DFT results

titanium orthosilicate (#119) by r2SCAN meta-GGA → density 3.869 g/cm^3, average nearest-neighbour interatomic distance 1.794 Å, lattice parameter a 3.597 Å, c-axis lattice parameter 9.283 Å, mean distance d<sub>avg</sub> of the 6 nearest atoms from the Si site 1.796 Å
RbLiPtF6 (P312) by HSE06 hybrid DFT → density 4.385 g/cm^3, average nearest-neighbour interatomic distance 2.048 Å, lattice parameter a 5.324 Å, c-axis lattice parameter 6.194 Å, mean distance d<sub>avg</sub> of the 6 nearest atoms from the Li site 2.086 Å
Sc3PdAl3Si2 (P-62m) by r2SCAN meta-GGA → density 4.092 g/cm^3, average nearest-neighbour interatomic distance 2.633 Å, lattice parameter a 6.607 Å, c-axis lattice parameter 4.063 Å, mean distance d<sub>avg</sub> of the 9 nearest atoms from the Pd site 2.654 Å
RbLi₂As (Fm3̄m, #225) by DFT (PBEsol) → density 3.424 g/cm^3, average nearest-neighbour interatomic distance 3.017 Å, lattice parameter a 6.966 Å, mean distance d<sub>avg</sub> of the 8 nearest atoms from the Li site 3.017 Å
MgZnSn<sub>2</sub>P<sub>3</sub>Sb (#1) by HSE06 hybrid DFT → density 4.347 g/cm^3, average nearest-neighbour interatomic distance 2.490 Å, lattice parameter a 5.904 Å, b-axis length 5.964 Å, c-axis lattice parameter 7.176 Å, average bond length from Zn to its 4 closest atoms 2.484 Å
BaSr<sub>2</sub>Ga intermetallic (#99) by r2SCAN meta-GGA → density 3.585 g/cm^3, average nearest-neighbour interatomic distance 3.577 Å, lattice parameter a 4.091 Å, c-axis lattice parameter 10.58 Å, mean distance d<sub>avg</sub> of the 8 nearest atoms from the Ga site 3.435 Å
lanthanum rhodium copper carbide La<sub>2</sub>RhCuC (#123) by r2SCAN meta-GGA → density 6.963 g/cm^3, average nearest-neighbour interatomic distance 2.490 Å, lattice parameter a 5.314 Å, c-axis lattice parameter 3.853 Å, mean distance d<sub>avg</sub> of the 8 nearest atoms from the Cu site 3.282 Å
tin carbide Sn<sub>5</sub>C<sub>3</sub> (#121) by r2SCAN meta-GGA → density 6.524 g/cm^3, average nearest-neighbour interatomic distance 2.292 Å, lattice parameter a 5.480 Å, c-axis lattice parameter 10.67 Å, mean distance between the Sn site and its first-shell neighbors 2.367 Å
ordered Cs<sub>1.5</sub>Na<sub>1.5</sub>P (#166) by r2SCAN meta-GGA → density 2.840 g/cm^3, average nearest-neighbour interatomic distance 3.118 Å, lattice parameter a 6.639 Å, c-axis lattice parameter 24.34 Å, mean distance d<sub>avg</sub> of the 2 nearest atoms from the Na site 2.769 Å
MgCu (Cmcm) by DFT (PBEsol) → density 4.659 g/cm^3, average nearest-neighbour interatomic distance 2.596 Å, lattice parameter a 2.972 Å, b-axis length 10.11 Å, c-axis lattice parameter 4.167 Å, mean distance d<sub>avg</sub> of the 11 nearest atoms from the Cu site 2.727 Å
hafnium tin selenide HfSnSe<sub>4</sub> (#10) by r2SCAN+D3(BJ) → density 6.531 g/cm^3, average nearest-neighbour interatomic distance 2.678 Å, average bond length from Sn to its 6 closest atoms 2.713 Å, average bond length from Hf to its 6 closest atoms 2.683 Å
L10 MnRh by r2SCAN meta-GGA → density 9.484 g/cm^3, average nearest-neighbour interatomic distance 2.618 Å, lattice parameter a 3.022 Å, c-axis lattice parameter 3.026 Å, mean distance d<sub>avg</sub> of the 12 nearest atoms from the Mn site 2.753 Å; vs experiment: a = 2.779, c = 3.56 Å (diffraction)
YNiHgSn2 (I-4m2) by r2SCAN meta-GGA → density 8.682 g/cm^3, average nearest-neighbour interatomic distance 2.828 Å, lattice parameter a 4.336 Å, c-axis lattice parameter 11.91 Å, mean distance d<sub>avg</sub> of the 5 nearest atoms from the Sn site 2.707 Å
Al2B3N4As (Imm2) by r2SCAN meta-GGA → density 3.966 g/cm^3, average nearest-neighbour interatomic distance 1.770 Å, lattice parameter a 2.935 Å, b-axis length 2.943 Å, c-axis lattice parameter 21.07 Å, mean distance d<sub>avg</sub> of the 4 nearest atoms from the As site 1.966 Å
HfZrSbN (P-6m2) by r2SCAN meta-GGA → density 9.807 g/cm^3, average nearest-neighbour interatomic distance 2.454 Å, lattice parameter a 3.467 Å, c-axis lattice parameter 13.19 Å, mean distance d<sub>avg</sub> of the 12 nearest atoms from the Sb site 3.205 Å
CdRhNiHg intermetallic (#216) by r2SCAN meta-GGA → density 12.51 g/cm^3, average nearest-neighbour interatomic distance 2.735 Å, lattice parameter a 6.316 Å, mean distance d<sub>avg</sub> of the 8 nearest atoms from the Hg site 2.735 Å
barium magnesium hafnium selenide BaMgHfSe<sub>4</sub> (#125) by r2SCAN meta-GGA → density 4.789 g/cm^3, average nearest-neighbour interatomic distance 2.663 Å, lattice parameter a 8.283 Å, c-axis lattice parameter 6.630 Å, mean distance d<sub>avg</sub> of the 4 nearest atoms from the Hf site 2.512 Å
Th2SiGeSe2 (Immm) by r2SCAN meta-GGA → density 8.346 g/cm^3, average nearest-neighbour interatomic distance 2.968 Å, average bond length from Si to its 8 closest atoms 2.961 Å, average bond length from Ge to its 8 closest atoms 2.965 Å
AgAl<sub>2</sub>O<sub>3</sub>Cl (#8) by r2SCAN meta-GGA → density 3.979 g/cm^3, average nearest-neighbour interatomic distance 1.886 Å, lattice parameter a 10.62 Å, b-axis length 3.088 Å, c-axis lattice parameter 6.305 Å, angle β between the conventional lattice vectors a and c 97.79 °
cadmium indium selenide (#111) by r2SCAN meta-GGA → density 5.323 g/cm^3, average nearest-neighbour interatomic distance 2.618 Å, lattice parameter a 5.835 Å, c-axis lattice parameter 6.029 Å, mean distance d<sub>avg</sub> of the 4 nearest atoms from the In site 2.612 Å; vs experiment: density 5.54 g/cm³ (direct experimental density, not x-ray), a = 5.823 Å (298 K, a = c)
CuAu<sub>2</sub>NiIn intermetallic (#156) by DFT (PBEsol) → density 12.33 g/cm^3, average nearest-neighbour interatomic distance 2.568 Å, lattice parameter a 4.260 Å, c-axis lattice parameter 5.409 Å, mean distance d<sub>avg</sub> of the 8 nearest atoms from the Ni site 2.764 Å
Ti<sub>3</sub>Ta<sub>2</sub>NbFe<sub>3</sub>Ru<sub>3</sub> (#35) by r2SCAN meta-GGA → density 10.21 g/cm^3, average nearest-neighbour interatomic distance 2.636 Å, lattice parameter a 4.347 Å, b-axis length 13.04 Å, c-axis lattice parameter 6.137 Å, mean distance d<sub>avg</sub> of the 8 nearest atoms from the Fe site 2.632 Å
Cs2NaAlBr6 (Fm-3m) by r2SCAN meta-GGA → density 4.076 g/cm^3, average nearest-neighbour interatomic distance 2.829 Å, lattice parameter a 10.90 Å, avg. NN distance (Br) 2.521 Å
GaAlO3 (Cm) by r2SCAN meta-GGA → density 3.661 g/cm^3, average nearest-neighbour interatomic distance 1.782 Å, lattice parameter a 8.375 Å, b-axis length 5.399 Å, c-axis lattice parameter 2.903 Å, angle β between the conventional lattice vectors a and c 90.01 °
double perovskite Ba2ScTaO6 (Fm-3m) by r2SCAN meta-GGA → density 7.061 g/cm^3, average nearest-neighbour interatomic distance 2.196 Å, lattice parameter a 8.248 Å, mean distance d<sub>avg</sub> of the 6 nearest atoms from the Sc site 2.123 Å; vs experiment: a = 8.231 Å (X-ray powder diffraction)
diantimony pentaselenide (#43) by DFT (PBEsol) → density 3.946 g/cm^3, average nearest-neighbour interatomic distance 2.499 Å, lattice parameter a 13.34 Å, b-axis length 30.08 Å, c-axis lattice parameter 5.357 Å, mean distance d<sub>avg</sub> of the 3 nearest atoms from the Sb site 2.634 Å
cesium rubidium nickel oxide Cs<sub>3</sub>RbNi<sub>2</sub>O<sub>4</sub> (#38) by HSE06 hybrid DFT → density 4.239 g/cm^3, average nearest-neighbour interatomic distance 2.212 Å, lattice parameter a 6.207 Å, b-axis length 6.216 Å, c-axis lattice parameter 13.51 Å, average bond length from Cs to its 5 closest atoms 3.107 Å
praseodymium aluminum nickel oxide Pr<sub>2</sub>AlNiO<sub>6</sub> (#148) by DFT (PBEsol) → density 7.127 g/cm^3, average nearest-neighbour interatomic distance 1.969 Å, lattice parameter a 5.409 Å, c-axis lattice parameter 12.78 Å, average bond length from Al to its 6 closest atoms 1.886 Å
molybdenum germanide Mo<sub>7</sub>Ge (#200) by r2SCAN meta-GGA → density 9.960 g/cm^3, average nearest-neighbour interatomic distance 2.547 Å, lattice parameter a 4.988 Å, mean distance between the Mo site and its first-shell neighbors 2.885 Å
InGa2BP4 (Cm) by r2SCAN meta-GGA → density 4.210 g/cm^3, average nearest-neighbour interatomic distance 2.198 Å, lattice parameter a 12.58 Å, b-axis length 3.760 Å, c-axis lattice parameter 6.574 Å, angle β between the conventional lattice vectors a and c 99.37 °
BeHg<sub>3</sub>Te<sub>2</sub>S<sub>2</sub> (#35) by r2SCAN meta-GGA → density 7.119 g/cm^3, average nearest-neighbour interatomic distance 2.404 Å, lattice parameter a 8.484 Å, b-axis length 8.674 Å, c-axis lattice parameter 5.897 Å, avg. NN distance (Te) 2.533 Å
TiV2Si2C5 (P3m1) by r2SCAN meta-GGA → density 3.915 g/cm^3, average nearest-neighbour interatomic distance 1.918 Å, lattice parameter a 3.149 Å, c-axis lattice parameter 13.13 Å, mean distance d<sub>avg</sub> of the 4 nearest atoms from the V site 1.947 Å